{"compound": "orthorhombic TaLu2AlO7", "space_group": "Cmcm, No. 63", "method": "MACE-MPA-0 (machine-learned potential)", "lowest optical phonon at the zone centre (negative if imaginary) [cm⁻¹]": -300.4}
{"compound": "La3SiN", "space_group": "Cmcm", "method": "MACE-MPA-0 (machine-learned potential)", "remark": "doubtful: it relaxed to a cell whose proportions differ from the given one's by over 8%", "volume [Å³/atom]": 24.6}
{"compound": "AlB2-type MnB2", "method": "DFT (r2SCAN)", "remark": "not the ground state", "volume [Å³/atom]": 8.0, "measured": "volume = 7.92 Å³/atom (diffraction)"}
{"compound": "monoclinic Nb4TiN5", "space_group": "C2/m, No. 12", "system": "at 3 GPa", "method": "DFT (r2SCAN)", "lattice constant a [Å]": 10.32, "lattice constant b [Å]": 3.036, "lattice constant c [Å]": 7.637, "density [g/cm³]": 7.795, "mean distance to the nearest neighbour [Å]": 2.145, "shortest distance from Ti to its first shell of neighbours [Å]": 2.085}
{"compound": "monoclinic CrNa3H6", "space_group": "C2/m, No. 12", "method": "DFT (PBEsol)", "net magnetic moment [μB/atom]": 0.30}
{"compound": "hexagonal IrRu7", "space_group": "P-6m2, No. 187", "method": "DFT (PBEsol)", "volume [Å³/atom]": 13.4}
{"compound": "kesterite SnZnCu2Se4", "space_group": "I-4, No. 82", "system": "(110) biaxial strain, ε∥ = +2.25%, ε⊥ = 0", "method": "SG4", "energy relative to the unstrained cell [meV/atom]": 9.866, "mean in-plane stress, positive in tension [GPa]": 3.066}
{"compound": "cubic TaNiSr2O6", "space_group": "Fm-3m, No. 225", "system": "spin-restricted", "method": "LDA+U", "computed band gap [eV]": 0.00}
{"compound": "tetragonal Bi2PbSn2", "space_group": "I4/mmm, No. 139", "method": "DFT (r2SCAN)", "formation energy [eV/atom]": 0.17}
{"compound": "Pt2NiCu2Al5", "space_group": "Cm", "method": "DFT (PBEsol)", "formation energy [eV/atom]": -0.62}
{"compound": "rhombohedral GaSc3Ca2B4O14", "space_group": "R3, No. 146", "method": "DFT (r2SCAN)", "formation energy [eV/atom]": -3.05}
{"compound": "tetragonal Cd3Mg2Te5", "space_group": "I-4m2, No. 119", "method": "DFT (r2SCAN)", "volume [Å³/atom]": 34.7}
{"compound": "rhombohedral GaInF6", "space_group": "R-3, No. 148", "method": "AM05", "remark": "doubtful", "hole mass (harmonic mean over directions) [m_e]": 3.225}
{"compound": "MgCdHg2S4", "space_group": "P4mm", "method": "PET-MAD-S 1.6 (machine-learned potential)", "shear modulus (Hill average) [GPa]": 29.68, "Young's modulus (Hill average) [GPa]": 78.11, "elastic constant C11 [GPa]": 132.8, "elastic constant C12 [GPa]": 58.01, "elastic constant C13 [GPa]": 48.65, "elastic constant C33 [GPa]": 82.05}
{"compound": "CsMg2Cd2As3", "space_group": "P-4m2", "method": "DFT (PBEsol)", "remark": "doubtful", "mean electronic relative permittivity": 10.26, "long-wavelength refractive index (mean over directions)": 3.203}
{"compound": "rhombohedral InSr", "space_group": "R-3m, No. 166", "system": "initial space group R-3m", "method": "HSE12s", "computed band gap [eV]": 0.00}
{"compound": "tetragonal CoNbHfSi2", "space_group": "I-4m2, No. 119", "method": "DFT (LDA)", "volume [Å³/atom]": 14.9}
{"compound": "cubic CaF2", "space_group": "Fm-3m, No. 225", "system": "(110)-plane biaxial strain: -3%", "method": "DFT (LDA)", "hole mass (harmonic mean over directions) [m_e]": 1.707, "energy relative to the unstrained cell [meV/atom]": 13.15, "mean in-plane stress, positive in tension [GPa]": -5.649}
{"compound": "UCo2Ni2Pb", "space_group": "Imm2", "method": "DFT (r2SCAN)", "remark": "doubtful", "net magnetic moment [μB/atom]": 0.28}
{"compound": "Co2Pt4AuCu", "space_group": "P4mm", "method": "LDA (VWN)", "net magnetic moment [μB/atom]": 0.60}
{"compound": "tetragonal Co4TiGe3", "space_group": "I4/mmm, No. 139", "method": "DFT (PBEsol)", "bulk modulus [GPa]": 183}
{"compound": "cubic PtRhMo4", "space_group": "F-43m, No. 216", "method": "PET-OMat-S (machine-learned potential)", "volume [Å³/atom]": 15.9}
{"compound": "tetragonal AlGa4CuTe8", "space_group": "P-42m, No. 111", "system": "uniaxial [001] strain of -3%", "method": "Hartree-Fock", "median energy of the optical transitions [eV]": 10.17}
{"compound": "tetragonal MnCd4S4Se", "space_group": "I-4, No. 82", "system": "AFM, alternating (110) planes", "method": "DFT (r2SCAN)", "volume [Å³/atom]": 25.3}
{"compound": "Ca2Ni6SnC", "space_group": "R-3m", "method": "N12", "density of states within about 0.2 eV of the Fermi level [states/eV per atom]": 0.547}
{"compound": "rhombohedral HgCd3S4", "space_group": "R3m, No. 160", "system": "(11-20)-plane biaxial strain: +1%", "method": "DFT (r2SCAN)", "lattice constant c [Å]": 41.22, "density [g/cm³]": 5.343, "mean distance to the nearest neighbour [Å]": 2.558, "shortest distance from Hg to its first shell of neighbours [Å]": 2.569, "longest distance from Hg to its first shell of neighbours [Å]": 2.576, "strain normal to the (11-20) plane [%]": -1.037}
{"compound": "triclinic C7H7NO3S", "space_group": "P-1, No. 2", "method": "rVV10", "volume [Å³/atom]": 9.8, "measured": "volume = 10.10 Å³/atom (120 K, diffraction)"}
{"compound": "orthorhombic URb2O4", "space_group": "Cmmm, No. 65", "method": "DFT (r2SCAN)", "lowest optical phonon at the zone centre (negative if imaginary) [cm⁻¹]": 48.93, "mean electronic relative permittivity": 2.751, "long-wavelength refractive index (mean over directions)": 1.659}
{"compound": "trigonal Zn5Mg3S6Te2", "space_group": "P3m1, No. 156", "method": "DFT (r2SCAN)", "hole mass (harmonic mean over directions) [m_e]": 0.334, "shear modulus (Hill average) [GPa]": 25.47, "Young's modulus (Hill average) [GPa]": 67.11, "elastic constant C11 [GPa]": 99.49, "elastic constant C12 [GPa]": 46.80}
{"compound": "M'-TaYO4", "space_group": "P2/c, No. 13", "system": "+1.2% [100]/[010] shear strain", "method": "BEEF-vdW", "energy relative to the unstrained cell [meV/atom]": 0.359, "shear stress [GPa]": 0.742}
{"compound": "Mg8SeTe7", "space_group": "Fmm2", "system": "+1.5% biaxial strain in the (100) plane, other dimensions held", "method": "WC", "hole mass (harmonic mean over directions) [m_e]": 0.719}
{"compound": "hexagonal CaSb", "space_group": "P63/mmc, No. 194", "system": "(0001)-plane biaxial strain: +4.5%", "method": "SG4", "remark": "doubtful: the k-mesh, or the interpolation on it, may be too coarse", "energy relative to the unstrained cell [meV/atom]": 31.57, "mean in-plane stress, positive in tension [GPa]": 3.151}